SevenNet-0 (machine-learned potential) predicts that the magnesium hafnium zirconium oxide Mg2HfZrO6 (No. 225) has a lowest q = 0 optical phonon frequency ν_opt (minus sign if imaginary) of -281.4 cm^-1. PET-OMAD-S (machine-learned potential) gives the Ti-Nb-Ru-Al compound TiNbRu4Al2 (No. 123) a formation energy of -0.72 eV atom⁻¹. PET-OMAD-S (machine-learned potential) predicts that Si2CGe (No. 156) ((10-10) plane strained biaxially by +1%) has a V/N of 15.2 Å³ per atom. PBEsol predicts that the manganese ruthenium arsenide MnRuAs (No. 189) ((0001) plane strained biaxially by -3%) has a lattice constant a of 6.249 angstrom, a c-axis length of 3.698 angstrom, a ρ_calc of 9.200 g/cm³, an average nearest-neighbor distance ⟨d_NN⟩ of 2.444 angstrom, a d_min(Ru–first shell) of 2.362 angstrom and a distance from ruthenium to the furthest atom in its first coordination sphere of 2.445 angstrom. When unstrained MnRuAs (P-62m) is measured, a = 6.518, c = 3.619 Å. r²SCAN+rVV10 gives TaReS3Te (No. 156) a V/N of 19.9 Å³ per atom. PBE gives WZ InAs ((0001) plane strained biaxially by -1.5%) a lowest q = 0 optical phonon frequency ν_opt (minus sign if imaginary) of 38.67 cm^-1. r2SCAN gives B1 BaS a theoretical energy band gap of 2.51 eV. When it is measured, the band gap is 3.81 eV (NaCl structure, 2 K, indirect, X-Gamma). PBE+D3(BJ) predicts that Ruddlesden–Popper LiLaTiO4 ((001) plane strained biaxially by -2.25%) has an E_strained − E_unstrained of 5.344 meV/atom and an average of the two in-plane principal stresses (tension taken as positive) of -3.272 GPa. PBE gives the gallium nitride GaN (-1% strain applied along the [11-20] axis) a lattice constant a of 3.218 angstrom, a c-axis length of 5.252 angstrom, a ρ_calc of 5.941 g/cm³, an average nearest-neighbor distance ⟨d_NN⟩ of 1.962 angstrom, a d_min(Ga–first shell) of 1.962 angstrom and a distance from gallium to the furthest atom in its first coordination sphere of 1.975 angstrom. When unstrained GaN (hexagonal, P63mc) is measured, a = 3.189, c = 5.186 Å. When unstrained GaN (wurtzite, P63mc) is measured, the density is 6.1 g/cm³ (300 K). r²SCAN+rVV10 predicts that cubic LaTiO3 (No. 221) ((001) plane strained biaxially by +1.2%) has a V/N of 12.3 Å³ per atom. Experiment gives unstrained LaTiO3 (Pm-3m) a volume of 12.05 Å³/atom (diffraction). r2SCAN predicts that the Sr-Pb compound SrPb3 (No. 221) ((001) plane strained biaxially by -3%) has an average of the two in-plane principal stresses (tension taken as positive) of -2.070 GPa. PET-MAD-S 1.6 (machine-learned potential) gives TaV2Si3C6 (P3m1) a Voigt–Reuss–Hill shear modulus of 116.0 GPa, an aggregate Young's modulus Y (VRH) of 293.8 GPa, a c11 of 386.0 GPa, a c12 of 108.1 GPa, a c13 of 123.1 GPa and a c33 of 409.5 GPa.